Calculated properties

compound & space group & case & method & remark & result & experiment \\
\hline
ZrCeBa$_2$O$_6$ & P4/mmm, tetragonal & - & HSE06 & - & calculated electronic band gap 4.40 eV & - \\
Ni$_3$Co$_3$Fe$_2$ & Pmmm, orthorhombic & under biaxial strain of +4.5% in the (001) plane, other dimensions fixed & MEAM (force field) & - & E(ε) − E(0) 56.19 meV per atom; half-trace of the in-plane stress tensor (compression negative) 15.82 GPa & - \\
ThAu2 & P6/mmm & at 1.5 GPa & PBEsol & - & V/N 21.6 Å^3/atom & ThAu2 (P6/mmm) at ambient pressure: volume = 22.25 Å³/atom (diffraction) \\
ZnAuMn$_2$ & P4/mmm, tetragonal & - & SevenNet-l3i5 (machine-learned potential) & doubtful: it relaxed to a cell whose proportions differ from the given one's by over 8% & heat of formation 0.04 eV per atom & - \\
HfAlN$_2$F & P$\bar{6}$m2, hexagonal & - & PBE & - & average electron effective mass 0.29 m₀ & - \\
PbFCl & P6$_3$/mmc, hexagonal & ε_[0001] = -1%, uniaxial & SCAN & - & hole effective mass (harmonic mean over directions) 0.852 m₀; E(ε) − E(0) 0.357 meV per atom; uniaxial stress (tension positive) -0.372 GPa & - \\
ZrS$_2$ & I$\bar{4}$2d, tetragonal & - & AM05 & doubtful & hole effective mass (harmonic mean over directions) 1.819 m₀ & - \\
RuTiSr$_2$O$_6$ & P4/mmm, tetragonal & +1.5% (001) biaxial strain & PBE & - & electronic DOS in a window of about ±0.2 eV centered on the Fermi energy 0.358 states/eV per atom; E(ε) − E(0) 5.614 meV per atom; half-trace of the in-plane stress tensor (compression negative) 4.924 GPa & - \\
Al$_3$ScO$_6$ & R3, rhombohedral & - & PBE & - & hole effective mass (harmonic mean over directions) 1.189 m₀ & - \\
AgKTe & P4/nmm, tetragonal & ε_[100] = +1%, uniaxial & PBE & - & calculated electronic band gap 0.82 eV & - \\
MoW$_3$Se$_7$Te & Cm, monoclinic & +1.12% shear deformation between [001] and [010] & PBE & doubtful: the k-points may have missed a band edge, or a crossing of bands & average electron effective mass 0.61 m₀ & - \\
CaSr$_2$O$_3$ & P$\bar{3}$m1, trigonal & under biaxial strain of +2.4% in the (0001) plane, other dimensions fixed & HSEsol & - & calculated electronic band gap 4.75 eV & - \\
Zn$_2$CdMgO$_4$ & P3m1, trigonal & - & PBEsol & - & V/N 12.8 Å^3/atom & - \\
ScTiTaO6 & P42nm & - & MACE-MPA-0+D3(BJ) (machine-learned potential) & - & bulk modulus B 207 GPa & - \\
WSSe & P-3m1 & - & GFN1-xTB (tight binding) & - & V/N 17.9 Å^3/atom & - \\
MnAl & P4/mmm, tetragonal & - & PBE & not the ground state & electronic DOS in a window of about ±0.4 eV centered on the Fermi energy 1.315 states/eV per atom; maximum site-projected spin moment 1.616 μ_B & MnAl (τ, P4/mmm): ordered moment = 1.94 μB (for Mn) \\
Al$_4$CuRu & P4/mmm, tetragonal & - & PW91 & - & calculated electronic band gap 0.00 eV & - \\
PdMgTe$_4$ & P2$_1$/c, monoclinic & +0.5% (010) biaxial strain & PBEsol & - & lattice constant a 6.752 Å; cell parameter along the b axis 6.789 Å; c 6.934 Å; ρ 6.699 g/cm³; average nearest-neighbor distance ⟨d$_{NN}$⟩ 2.735 Å; distance from tellurium to the closest atom in its first coordination shell 2.674 Å & - \\
W2GeSi & P-6m2 & - & PBEsol & - & V/N 15.1 Å^3/atom & - \\
α-Ge$_3$N$_4$ & - & - & PW91 & doubtful: it includes the strain energy of another functional's geometry & heat of formation 0.01 eV per atom & Ge3N4 (phase not stated): formation enthalpy = -15.1 kcal/mol (298 K) \\
GeSi$_2$O$_6$ & C222, orthorhombic & constrained to the SnSi$_2$O$_6$ lattice & PBE & - & calculated minimum vertical band gap 4.036 eV & - \\
Si$_3$CGe$_2$ & Imm2, orthorhombic & +1.5% (001) biaxial strain & PBEsol & - & maximum first-shell bond length around carbon 2.066 Å; lattice strain Δd/d$_0$ of the (001) planes -1.284 % & - \\
ScGaAlN3 & P3m1 & - & PBEsol & - & G$_H$ 142.5 GPa; VRH-averaged elastic modulus E 354.7 GPa; elastic stiffness coefficient c$_{11}$ 469.2 GPa; elastic stiffness coefficient c$_{12}$ 131.7 GPa; elastic stiffness coefficient c$_{13}$ 93.90 GPa & - \\
GaInTe$_2$ & I4cm, tetragonal & - & vdW-DF-cx & - & electronic DOS in a window of about ±0.2 eV centered on the Fermi energy 0.086 states/eV per atom & - \\
SrMg2N2 & P-3m1 & -3.6% biaxial strain in the (0001) plane, other dimensions held & LDA & - & calculated electronic band gap 1.89 eV & - \\
MnCdTe$_2$ & Cm, monoclinic & under biaxial strain of +1.5% in the (001) plane, other dimensions fixed & mBJ & - & net magnetic moment μ 0.00 μ_B/atom & - \\
Al$_4$Ge & R$\bar{3}$m, rhombohedral & - & vdW-DF2 & - & heat of formation -0.01 eV per atom & - \\
InAu3O2 & Pmma & - & PBE & - & heat of formation -0.10 eV per atom & - \\
wurtzite CdS & P6$_3$mc, hexagonal & - & PBEsol & - & lattice constant a 4.130 Å; c 6.721 Å; ρ 4.833 g/cm³; average nearest-neighbor distance ⟨d$_{NN}$⟩ 2.525 Å; distance from sulfur to the closest atom in its first coordination shell 2.525 Å; maximum first-shell bond length around sulfur 2.530 Å & a = 4.137, c = 6.717 Å (wurtzite), density = 4.8 g/cm³ (hexagonal) \\
double perovskite BiCuCs$_2$Cl$_6$ & Fm$\bar{3}$m, cubic & at a pressure of 8 GPa & PBE+D3 & without LO-TO splitting & ω$_{max}$(Γ) 346 cm-1 & - \\
GaInSc$_2$O$_6$ & Cm, monoclinic & - & PBEsol & - & heat of formation -2.65 eV per atom & - \\
AuCo2BiO4 & C2/m & -1% biaxial strain in the (001) plane & PBEsol & - & electronic DOS in a window of about ±0.2 eV centered on the Fermi energy 0.325 states/eV per atom; E(ε) − E(0) 2.331 meV per atom; half-trace of the in-plane stress tensor (compression negative) -2.886 GPa & - \\